Benchmark for CaBi2 (Cmcm)

Volume. Calculations give 30.55 Å³/atom with r2SCAN+rVV10, 30.13 Å³/atom with OFR2, 31.06 Å³/atom with optB88-vdW, 32.39 Å³/atom with revPBE, 28.78 Å³/atom with DFT-LDA, 31.21 Å³/atom with r²SCAN, 31.5 Å³/atom with GGA-PBE, 29.85 Å³/atom with GGA-PBEsol, 31.65 Å³/atom with PET-OMat-S (machine-learned potential), 30.16 Å³/atom with MS2, 29.35 Å³/atom with revPBE+D3(BJ), 30.96 Å³/atom with PBE0, 30.92 Å³/atom with HSE and 33.11 Å³/atom with B3LYP. Experiment gives 30.82 Å³/atom (diffraction).

Superconducting temperature. Calculations give 0.77 K with PBEsol + SOC, 0.9 K with PBEsol + SOC, by Allen and Dynes formula and 0.88 K with PBEsol + SOC, by McMillan's formula. In the lab it is 1.95 K and 2 K (from the heat capacity, on a single crystal).

Resistivity at 300 K. Calculations give 57 μΩ cm with PBEsol + SOC and 25.35 μΩ cm with GGA-PBEsol. Measurements give 47.34 μΩ cm (single crystal, 300 K, PPMS).

Debye temperature. Calculations give 177 K with revPBE+D3, 173 K with DFT-LDA, 170 K with revTPSS, 162 K with r2SCAN+rVV10, 155 K with GGA-PBE, 151 K with r²SCAN, 168 K with GGA-PBEsol, 146 K with BEEF-vdW, 168 K with HSEsol, 159 K with HSE, 150 K with PBE0, 164 K with r2SCAN+D3, 145 K with RPBE and 152 K with r2SCAN, from the elastic constants. Experiment gives 157 K (orthorhombic ZrSi2 type, single crystal, calorimetric, low-temperature specific heat in 500 Oe).

Band gap. Calculations give 0.00 eV with r²SCAN, 0.00 eV with rSCAN, 0.00 eV with r2SCAN+rVV10, 0.00 eV with PBE+D3(BJ), 0.00 eV with PBEsol+D3(BJ), 0.00 eV with GGA-PBEsol, 0.00 eV with LAK, 0.00 eV with optB88-vdW, 0.00 eV with HSE, 0.00 eV with revPBE+D3(BJ), 0.00 eV with AM05, 0.00 eV with WC, 0.00 eV with GGA-PBE and 0.00 eV with DFT-LDA. Measurements give 0 eV (a metal, no gap).

Electron-phonon coupling. Calculations give 0.54 with PBEsol + SOC. Measurements give 0.59 (orthorhombic ZrSi2 type, single crystal, by McMillan's formula, specific heat with McMillan formula).